DFT results

crystal  symmetry  case  method  remark  volume [Å³/atom]  observed
SnSi6Ge7  R3m, rhombohedral  ε_[0001] = +2%, uniaxial  GFN1-xTB (tight binding)  -  24  -
PrFe6Si6  P6/mmm, hexagonal  -  GGA-PBE  -  13  -
Ba2CuCrF8  Fmmm, orthorhombic  +1.5% biaxial strain parallel to (100)  GGA-PBE  -  18  -
Ba2FeWO6 double perovskite  Fm-3m, cubic  -1% biaxial strain parallel to (001)  CHGNet 0.3.0 (machine-learned potential)  -  14  unstrained Ba2FeWO6 (Fm-3m): volume 13.46 Å³/atom (diffraction)
TiSi4C5  Imm2  -  r2SCAN meta-GGA  -  11  -
zirconium(IV) oxide  Pbcn, orthorhombic  -  PET-OMat-S (machine-learned potential)  -  13  ZrO2 (P21/c): volume 11.74 Å³/atom (diffraction)
black arsenic  -  -  optB88-vdW  doubtful: it relaxed to a cell whose proportions differ from the given one's by over 8%  25  volume 22.13 Å³/atom (diffraction)
rock-salt cadmium(II) telluride  -  -  DFT-LDA  -  27  CdTe (F-43m): volume 34.01 Å³/atom (diffraction)
gallium(III) antimonide  -  -  GGA-PBE  -  30  -
SnGe7  Pmm2  -  GFN1-xTB (tight binding)  -  25  -
BaHfNi4Al6  P6/mmm, hexagonal  -  GGA-PBEsol  -  16  -
2H-tungsten(IV) sulfide  -  -  rev-vdW-DF2  -  18  volume 17.68 Å³/atom (diffraction)
Cd7S5Se2  R3m  -  PET-OMat-S+D3(BJ) (machine-learned potential)  -  26  -
perovskite lanthanum scandium oxide  -  -  PET-OMat-S (machine-learned potential)  -  14  volume 13.31 Å³/atom (diffraction)
TiTa2NbN4  P2/m, monoclinic  at a pressure of 3 GPa  PET-OMAD-S (machine-learned potential)  -  10  -
WGe2SiO8  Immm, orthorhombic  +1.2% biaxial strain parallel to (001)  DFT-LDA  -  10  -
PtNiSi  P63/mmc  at 10 GPa  PET-OMAD-S (machine-learned potential)  -  12  -
Al3Au  Pm-3m  -  EAM (force field)  -  17  -
akimotoite (magnesium metasilicate)  R-3, rhombohedral  -  GGA-PBE  -  9  volume 8.75 Å³/atom (diffraction)
zirconium(IV) selenide  P-3m1, trigonal  -  MACE-MPA-0+D3(BJ) (machine-learned potential)  -  25  -
Ag6InSn  P4/mmm  +1.5% biaxial strain in the (001) plane  GGA-PBE  -  19  -
HfTaN2  P4/nmm  -  r2SCAN meta-GGA  -  11  -
ordered MnS0.5Se0.5  R-3m, rhombohedral  -  GGA-PBEsol  -  17  -
SnAl4  I4/mmm, tetragonal  -  MACE-MPA-0 (machine-learned potential)  -  19  -
CuCr4VS8  F-43m, cubic  -  MACE-MPA-0 (machine-learned potential)  not the ground state  18  -
Sr2TiMnO6  P4/mmm  -0.8% biaxial strain in the (001) plane  GGA-PBEsol  not the ground state  11  -
Pb2HfNbO6  Fm-3m, cubic  -  GGA-PBEsol  -  14  -
Ni3AgCu2Bi2  Pmm2  -  GGA-PBE  -  16  -
γ-salt of tartar  -  -  GGA-PBEsol  -  16  volume 15.66 Å³/atom (diffraction)
CuAu-ordered Ga0.5Al0.5As  P-4m2, tetragonal  -  DFT-LDA  -  22  -
RbO4I  F-43m, cubic  at a pressure of 1.5 GPa  MACE-MPA-0 (machine-learned potential)  -  23  RbO4I (I41/a) at ambient pressure: volume 19.04 Å³/atom (diffraction)
CeSb  Fm-3m  +1% biaxial strain in the (001) plane  SevenNet-0 (machine-learned potential)  -  33  -